DFT results

According to PBE, a (110)-oriented surface of tetragonal intermetallic HfBiZn (#123) (9.1 Å thick layer) (remark: doubtful: the cells may differ in a second way, such as a distortion that only some of them made, so their differences needn't come from the stated change) has a work function of 3.9 eV.

At the r2SCAN level, a neutral C vacancy (site 2 of 3) in HfZr3C3N (R3m) (32-atom cell, from the pure elements) shows a formation energy of 2.0 eV.

According to GFN1-xTB (tight binding), triclinic InAl5As3P3 (#1) has a volume of 22 Å³ per atom.

At the PBEsol level, neutral lithium at an interstitial site in tetragonal tungsten chromium oxide (WCrO4) (#113) (calculated in a cell of 24 atoms) shows a net spin moment of the cell of 0.188 μB and a largest spin moment on one atom of 1.575 μB.

At the r2SCAN level, a (11-20)-oriented surface of trigonal TiCaO2Te (#156) (5.5 Å thick layer) shows an ionization energy of 4.5 eV.

According to LDA, SnSi6Ge7 (C2) has a calculated widest gap near the Fermi level of 0.480 eV and a calculated gap between filled and empty levels of 0.480 eV.

According to PBE, niobium on the tungsten site in tetragonal WGeSi (#107) (1/9 substitution) (remark: doubtful: it includes the strain energy of another functional's geometry) has a substitution energy of -0.9 eV.

According to PBEsol, palladium on the gold site in orthorhombic intermetallic AuAgHg2 (#25) (doped with 12.5% palladium, biaxially strained by -1.5% in the ordered crystal's own (001) plane) has a density of states within about 0.4 eV of the Fermi level of 0.312 states/eV per atom.

According to WC, carbon on the nitrogen site (site 3 of 4) in trigonal ordered In0.75Al0.25N (#156) (25% C substitution) (remark: doubtful) has a net spin moment of the cell of 0.210 μB and a largest spin moment on one atom of 0.114 μB.

At the HSE06@PBE level, carbon on the nitrogen site (site 3 of 4) in α-Si3N4 (1/16 substitution) shows a calculated widest gap near the Fermi level of 3.281 eV, a calculated gap between filled and empty levels of 2.015 eV, a net spin moment of the cell of 1 μB and a largest spin moment on one atom of 0.231 μB. Experiment gives undoped Si3N4 (P31c) an optical gap of 5.6 eV (powder, diffuse reflectance edge).

According to PBEsol, a (100)-oriented slab of intermetallic TiGa3 (thickness ≈ 8 Å, Al substituted for the outermost Ga) has a work function of 4.4 eV.

At the PBEsol level, a (110)-oriented surface of rutile TiO2 (#136) (13.0 Å thick layer) shows a mean distance to the nearest neighbour of 1.868 Å, a distance between the film's outermost nuclei of 12.53 Å and a shortest distance between two atoms of 1.794 Å.

At the LDA level, a (11-20)-oriented surface of hexagonal intermetallic MnBi (#194) (6.3 Å thick layer) shows a calculated band gap of 0.0 eV. Measurements on bulk MnBi (low-temperature phase, NiAs type, P63/mmc) find a band gap of 0 eV (metallic, no gap).

According to PBE, a (001)-oriented surface of orthorhombic TaNaO3 (#62) (11.1 Å thick layer) has an ionization energy of 6.3 eV.

At the PBE0 level, NaBiZrTiO6 (Cm) (remark: doubtful: it includes the strain energy of another functional's geometry) shows an energy of mixing from NaBiTi2O6 and NaBiZr2O6 in the C2/m structure of 2.131 meV/atom.

According to PBE, In substituting for Cr in NbMo2CrN4 (P-6m2) (1 in 4) (remark: doubtful: it includes the strain energy of another functional's geometry) has a substitution energy of 3.4 eV.